At the BEEF-vdW level, Mo2Ru2CoIrSi6 (space group Fmm2) shows a density of states within about 0.4 eV of the Fermi energy of 0.463 states/eV per atom.

At the HSE06 level, Ba4PI4Br (space group C2/m) shows a calculated VBM–CBM gap of 2.39 eV.

At the LDA level, In3Al4P4As3 (space group R3m) shows an E_f of -0.38 eV/atom.

According to MACE-MPA-0 (machine-learned potential), La2GaSe (space group R-3m) has a wavenumber of the lowest-lying optical phonon at the Brillouin zone centre (negative if imaginary) of 76.45 cm^-1.

At the PET-MAD-S 1.6 (machine-learned potential) level, TaNb2Mo3 (space group P4/mmm) shows a single-crystal elastic constant C44 of 54.82 GPa, a ν_H of 0.316, an isotropic aggregate V_P of 4.828 km/s, a transverse elastic wave velocity in the polycrystal of 2.506 km/s and a Debye temperature from elastic constants of 325.9 K.

According to rev-vdW-DF2, SiTe (space group Cmc21) (-2% biaxial strain in the (010) plane) (remark: without LO-TO splitting) has a maximum zone-center phonon frequency (no LO-TO splitting) of 511 cm^-1.

According to r2SCAN+SOC, HfNb3CN3 (space group P3m1) (lattice parameters set to HfZr3CN3 values) has a density of states within about 0.2 eV of the Fermi energy of 0.355 states/eV per atom.

At the GLLB-SC level, ordered Mg0.25Cd0.75Te (space group P3m1) (ε = +2% along [1-100], all other strain components zero) shows a calculated VBM–CBM gap of 1.70 eV.

According to r²SCAN, Ca2CuPtN (space group P4/mmm) has a B_0 of 88 GPa.

According to Hartree-Fock, Ni2SiO4 (space group Fd-3m) (+0.8% biaxial strain in the (110) plane) has a magnetic moment per atom of 0.57 μB per atom.

According to AM05, ordered AlAs0.2Sb0.8 (space group R3m) has a hole eff. mass (directional harmonic avg.) of 0.191 m₀.

At the r2SCAN+D3(BJ)+SOC level, InGa5Sb6 (space group P3m1) shows an average volume per atom of 29.4 A^3/atom.

At the SevenNet-0+D3(BJ) (machine-learned potential) level, H3OCl (space group R3m) shows an E_f of -1.01 eV/atom.

According to r²SCAN, fluorite CaF2 has a directionally averaged lattice thermal conductivity κ_L at 300 K of 12.35 W/m-K and a κ_l,avg (300 K, no isotope scattering) of 12.44 W/m-K. Experimentally, it has a thermal conductivity of 9.7 W/(m K) (fluorite, 300 K).

At the PBEsol level, BaIn2SnO6 (space group R3) shows an E_f of -1.88 eV/atom.

According to r²SCAN, Sr2Zn4GaSnGe2 (space group Amm2) has an average volume per atom of 21.2 A^3/atom.

According to HSE06, Ga5AlN4As2 (space group P3m1) (lattice parameters set to Ga5AlN4P2 values) has a density of states within about 0.4 eV of the Fermi energy of 0.069 states/eV per atom.

According to LDA, Ir2NiPt2 (space group R-3m) has a density of states within about 0.2 eV of the Fermi energy of 1.419 states/eV per atom, a spin polarization near E_F of -17.91 % and a maximum site-projected spin moment of 0.395 μ_B.

According to r²SCAN, Cu (ε_[001] = +1%, uniaxial) has an average volume per atom of 11.4 A^3/atom. Experimentally, unstrained Cu (Fm-3m) has a volume of 11.81 Å³/atom (diffraction).

According to r²SCAN, Mg2CdZnSe4 (space group Cm) ((001) biaxial strain, ε = -1.6%) has a largest Zn–ligand distance in the first coordination shell of 2.494 angstrom and a strain component in the direction normal to (001) of 1.722 %.

At the PET-OMat-S (machine-learned potential) level, CuGaO2 (space group I-42d) (remark: without LO-TO splitting) shows a maximum zone-center phonon frequency (no LO-TO splitting) of 619 cm^-1. In the lab, CuGaO2 (rhombohedral delafossite, R-3m) shows a highest zone-centre phonon of 729 cm⁻¹ (Raman spectroscopy).

According to MACE-MPA-0 (machine-learned potential), ZnCdPb2P3As (space group P1) has a B_0 of 53 GPa.

According to HSE06+BSE, CsLiSnF6 (space group P312) has a lowest direct exciton binding energy of 3.059 eV, an energy of the first bright exciton of 5.466 eV and a refractive index at 589 nm including excitonic effects of 1.498.

According to DD-RSH-CAM, LiSO3F (space group C2/m) ((001) biaxial strain, ε = +1.5%) has a calculated E_g^dir of 12.04 eV.